DFT results

According to PBEsol, As2Fe2K [I4/mmm, no. 139] has a magnetic moment per atom of 0.3 μB/atom. According to LDA, Pb4Se3Te [Pm-3m, no. 221] (remark: doubtful) has a G_Hill of 32.89 GPa, a Young's modulus (Voigt–Reuss–Hill average) of 82.77 GPa, a Poisson's ratio (Hill) of 0.258, a longitudinal sound velocity vl (polycrystalline) of 3.396 km/s, a transverse sound velocity vt of the polycrystalline aggregate of 1.938 km/s and a θD from elastic constants of 210.4 K. At the AM05 level, Br12Cs3Pb4Tl [Pm, no. 6] shows an E_form of -1.4 eV/atom. Experiment gives Mg2Si (Fm-3m) a band gap of 0.77 eV (antifluorite, 0 K). According to PBEsol, cubic magnesium silicide (remark: doubtful: the gap is so narrow that the bands may be crossed or inverted) has a theoretical band-gap energy of 0.1 eV. At the PBEsol level, Al5GaN6 [P31m] shows a hole eff. mass (directional harmonic avg.) of 0.679 m_0, a G_Hill of 116.8 GPa, a Young's modulus (Voigt–Reuss–Hill average) of 293.0 GPa, a second-order elastic constant C11 of 371.9 GPa and a second-order elastic constant C12 of 134.6 GPa. Measurements on GeO2 (rutile, P42/mnm) find a band gap of 4.68 eV (10 K, optical absorption). At the HSE06 level, β-quartz germania shows a theoretical band-gap energy of 5.1 eV. When bulk AlN (wurtzite, P63mc) is measured, the band gap is 5.9 eV (300 K). At the PBE+D3(BJ) level, the (10-10) 2H-aluminum nitride surface (film thickness 5.4 Å) shows a theoretical lowest direct band-gap energy E_dir of 2.704 eV. Experiment gives Si3N4 (phase not stated) a mean surface energy of 1.8 J/m² (clean powder). At the PET-OMAD-S+D3(BJ) (machine-learned potential) level, the (0001) surface of β-Si3N4 [P63/m] (5.9 Å film) shows a surface energy σ of 3.1 J/m2. According to HSE06+D3(BJ), the (010) O2PbZn surface [P21/m, no. 11] (film thickness 5.5 Å) has an E_vac − E_CBM of 2.2 eV. At the r2SCAN level, C4Nb3Ru2Ta3 [P-3m1, no. 164] shows a density of states within about 0.4 eV of the Fermi energy of 0.510 states/eV per atom. At the LDA level, the (110) L10 CoNi surface (film thickness 8.6 Å) shows a work function Φ of 5.2 eV. At the SevenNet-l3i5 (machine-learned potential) level, LaLuO6ScY [R3, no. 146] shows a G_Hill of 56.07 GPa, a Young's modulus (Voigt–Reuss–Hill average) of 144.4 GPa, a second-order elastic constant C11 of 230.2 GPa, a second-order elastic constant C12 of 91.84 GPa, a second-order elastic constant C13 of 56.53 GPa and a second-order elastic constant C33 of 171.9 GPa.